DFT results

[PET-OMat-S (machine-learned potential)] IrAgS2 (No. 166): volume = 20.0 Å3/atom
[DFT-LDA] Ni4Mn3Co (No. 123), +2.4% uniaxial deformation along [110] (remark: not the ground state): net spin moment = 0.89 Bohr magnetons per atom
[DFT (PBEsol)] Hg3ZnPt4Hf4 (No. 2): volume = 18.0 Å3/atom
[DFT (r2SCAN)] hexagonal GaP: lowest zone-centre optic mode frequency (negative when imaginary) = 81.77 cm⁻¹, relative permittivity ε_r (electronic contribution, averaged over directions) = 9.192, long-wavelength refractive index n_∞ averaged over polarisation directions = 3.032 [measured: GaP (F-43m): refractive index 3.02; GaP (zincblende, F-43m): electronic permittivity 9.07 (300 K)]
[DFT (r2SCAN)] AlYTe3 (No. 11): enthalpy of formation = -1.06 eV per atom
[DFT (r2SCAN)] Au3PdTa2 (No. 99): volume = 16.9 Å3/atom
[r2SCAN-L] L12 InPt3 (No. 221), +1.6% equibiaxial strain in (111): density of states N(E) averaged over approximately E_F ± 0.2 eV = 0.795 states/eV per atom, Fermi-surface average of v_F = 3.844 10⁵ m/s, energy relative to the unstrained structure = 6.775 meV per atom, average of the two in-plane principal stresses (tension taken as positive) = 4.093 GPa
[PET-OMat-S (machine-learned potential)] Ga5In3As8 (No. 156): directionally averaged lattice thermal conductivity κ_L at 300 K = 11.43 W/m-K, lattice thermal conductivity κ_⊥ (normal to c) at 300 K = 13.16 W/m-K, lattice thermal conductivity in the c direction at 300 K = 7.957 W/m-K, average lattice thermal conductivity of the isotopically pure crystal at 300 K = 11.52 W/m-K